Calculated properties

mawsonite Cu6Fe2SnS8 / TM (remark: not the ground state) / net spin moment 0.4 Bohr magnetons per atom
MnAs2O6 (P-31m, trigonal) / DFT-r2SCAN / net spin moment 0.6 Bohr magnetons per atom
CrIBr2 (C2, monoclinic), spins alternating (100) planes / rVV10 / net spin moment 0.0 Bohr magnetons per atom
TiCo7 (P-6m2, hexagonal), +1.5% biaxial strain in the (0001) plane / DFT (LDA) / net spin moment 0.9 Bohr magnetons per atom
Cr2TiNbN4 (Cm, monoclinic) / mBEEF / net spin moment 0.0 Bohr magnetons per atom
GdCu2Al3 (P6/mmm, hexagonal) / DFT-PBEsol / net spin moment 1.2 Bohr magnetons per atom
VHf2SeS5 (Cm, monoclinic) / DFT-HSE06 / net spin moment 0.1 Bohr magnetons per atom
Cr3Fe5 (Cmmm, orthorhombic) / optPBE-vdW (remark: doubtful) / net spin moment 0.5 Bohr magnetons per atom
fcc NpH2, +2.4% biaxial strain in the (001) plane / DFT-PBEsol (remark: not the ground state) / net spin moment 1.3 Bohr magnetons per atom
CuHfO3 (R-3, rhombohedral) / DFT-r2SCAN / net spin moment 0.2 Bohr magnetons per atom
CoNi3Pd4 (R3m, rhombohedral) / DFT-r2SCAN / net spin moment 0.7 Bohr magnetons per atom
CoAl2SO8 (Cmmm, orthorhombic), +1.6% biaxial strain in the (001) plane / r2SCAN-L / net spin moment 0.1 Bohr magnetons per atom
UCoGa (P-62m) / DFT-PBEsol / net spin moment 0.3 Bohr magnetons per atom [lab value: saturation moment per atom 0.1867 μB (1.8 K, spontaneous magnetisation along c)]
CoPt2Zn (P4mm, tetragonal), on the lattice of CoNi2Zn / DFT-r2SCAN / net spin moment 0.4 Bohr magnetons per atom
Co4PdRu3 (P-6m2) / DFT (LDA) (remark: not the ground state) / net spin moment 0.6 Bohr magnetons per atom
V2Sn3SSe9 (P3m1, trigonal), on the lattice of Ta2Sn3SSe9 / rev-vdW-DF2 / net spin moment 0.1 Bohr magnetons per atom